Computed values

hexagonal SrP [P6̄2m] by r2SCAN meta-GGA → compression modulus 48 GPa
Tb2SeS [I41/amd] by r2SCAN meta-GGA → compression modulus 94 GPa
monoclinic Ge₂TeS₂ [Cc] by r²SCAN+rVV10 → compression modulus 7 GPa
tetragonal titanium(III) oxyfluoride [P4/mmm] by r²SCAN+D4 → compression modulus 203 GPa
ZnGaPS [R3m] by r²SCAN+rVV10 → compression modulus 85 GPa
ZnBeSi2N4 [Pc] by r2SCAN meta-GGA → compression modulus 221 GPa
monoclinic LaY₃Se₆ [P2₁/m] by r²SCAN+rVV10 → compression modulus 66 GPa
monoclinic guanidinium hexafluorosilicate [C2/m] by r²SCAN+D4 → compression modulus 22 GPa
monoclinic ordered Mg₀.₂₅Cd₀.₂₅Zn₀.₅S [Pc] by r2SCAN meta-GGA → compression modulus 68 GPa
cubic Sr₂OsH₆ [Fm3̄m] by r2SCAN meta-GGA → compression modulus 54 GPa
columbite calcium metaniobate by r2SCAN meta-GGA → compression modulus 108 GPa
Hf2ZrZnN [Cmcm] by r2SCAN meta-GGA → compression modulus 155 GPa
monoclinic La₆Ir₂O [P2₁/c] by r2SCAN meta-GGA → compression modulus 53 GPa
tetragonal CuHg₂BS₄ [I4̄2m] by r²SCAN+rVV10 → compression modulus 82 GPa
PtGe2 [Pnnm] by r2SCAN meta-GGA → compression modulus 127 GPa
Mn2In2O7 [Fd-3m] by r²SCAN+U → compression modulus 219 GPa; vs lab value: bulk modulus = 240 GPa (powder, high-pressure X-ray diffraction)
monoclinic LaTiOSe₂ [C2/m] by r2SCAN meta-GGA → compression modulus 93 GPa
cubic Ba₆Ni₂₅S₂₇ [Pm3̄m] by r2SCAN meta-GGA → compression modulus 67 GPa
Li5Bi2Fe3O10 [P1] by r²SCAN+U → compression modulus 73 GPa
tetragonal Ba₂Ta₅O₉ [P4/mmm] by r2SCAN meta-GGA → compression modulus 208 GPa
hexagonal Ni₂Si₃ [P6₃/mmc] by r2SCAN meta-GGA → compression modulus 172 GPa
monoclinic InAsTe₃ [P2₁/m] by r²SCAN+rVV10 → compression modulus 32 GPa
YRhGa3Ge [I4/mmm] by r2SCAN meta-GGA → compression modulus 91 GPa
monoclinic lead metaniobate [C2/c] by r²SCAN+rVV10 → compression modulus 110 GPa